Simulation summary

G₀W₀@r2SCAN (with r2SCAN's spin-orbit coupling added) predicts that MoSCl (F4̄3m) has a calculated least direct gap by G0W0 with spin-orbit coupling of 1.78 eV and a calculated excess of the least direct gap over the band gap by G0W0 with spin-orbit coupling of 0.00 eV. r2SCAN+rVV10 predicts that C₄H₆O₃ (P2₁/c) has a volume of 8 Å³ per atom. Measurements on it find a volume of 8.72 Å³/atom (110 K, diffraction).